Formula; Symmetry; System; Theory; Remark; Computed band gap [eV]; observed
tin(II) oxide; Pmn2_1; freestanding sheet, 2-layer stack; PBE0@PBE; -; 3.5; SnO (P4/nmm): optical gap = 4.2 eV (nanostructure, 1 layer, electron energy-loss onset)
HInO2; Pmn2_1; -; PBE0@PBE; -; 4.6; optical gap = 3.7 eV (at an unstated temperature, by diffuse reflectance, on a powder)
half-Heusler PtTiGe (110) surface; -; d_slab = 10.5 Å; DFT-PBEsol; doubtful: the gap is so narrow that the bands may be crossed or inverted; 0.1; -
Al4Cd2Se5S3; Cm; -; HSE06@PBE; -; 2.6; -
Ni2GeSi (100) surface; P2_1; d_slab = 4.5 Å; DFT (r2SCAN); -; 0.0; -
Al6P2As3Sb; Cm; -; DFT (r2SCAN); -; 1.8; -
1T-SnSSe; -; freestanding sheet, thickness 1 layer; HSE06@PBE; -; 1.7; SnSSe (alloy, P-3m1): band gap = 1.59 eV (nanostructure, diffuse reflectance)
TiSc2SiO7 (010) surface; Cm; d_slab = 12.9 Å; WC; -; 3.8; -